First-principles data

[PBE] GaInNAs in P3m1, uniaxial [0001] strain of +3%, laterally clamped: calculated band gap = 0.00 eV
[PBEsol] ZrCuBaO4 in I4mm, pressure: 8 GPa: lattice constant a = 3.748 Å, lattice constant c = 12.61 Å, density = 6.677 g/cm³, mean distance to the nearest neighbour = 2.062 Å, shortest distance from O to its first shell of neighbours = 1.874 Å, longest distance from O to its first shell of neighbours = 2.092 Å
[r²SCAN] ZnCd5Te6 in P31m: volume = 34.1 Å³/atom
[PBE] antifluorite dimagnesium stannide in Fm-3m: volume = 26.3 Å³/atom [measured: volume 25.73 Å³/atom (diffraction)]
[PBE] ZrO2 in P42/nmc: formation energy = -3.40 eV/atom [measured: ZrO2 (monoclinic, P21/c): formation enthalpy -1100.6 kJ/mol (298 K)]
[PBE+D3(BJ)] PbSiP2 in P3m1: lattice constant a = 3.720 Å, lattice constant c = 8.466 Å, density = 4.864 g/cm³, mean distance to the nearest neighbour = 2.347 Å
[PBE] NbBiCa2O6 in P4/mmm: volume = 15.2 Å³/atom
[PBEsol] Pt5CoSi2Ge in Pm: volume = 14.1 Å³/atom
[r²SCAN] Al7Co4Pt in Pmmm: calculated band gap = 0.00 eV
[r²SCAN] rock-salt sodium fluoride, biaxial ε∥ = +1%, (111) plane: calculated band gap = 6.86 eV [measured: unstrained NaF (NaCl structure, Fm-3m): band gap 11.6 eV]
[PBEsol] MoTiN in I41md, +2.4% uniaxial strain parallel to [100]: lattice constant c = 8.024 Å, density = 7.313 g/cm³, mean distance to the nearest neighbour = 2.035 Å, shortest distance from N to its first shell of neighbours = 2.018 Å, longest distance from N to its first shell of neighbours = 2.148 Å, mean transverse strain = -0.676 %
[r2SCAN+rVV10] GST-124 (GeSb2Te4), nanosheet: calculated smallest direct gap = 0.616 eV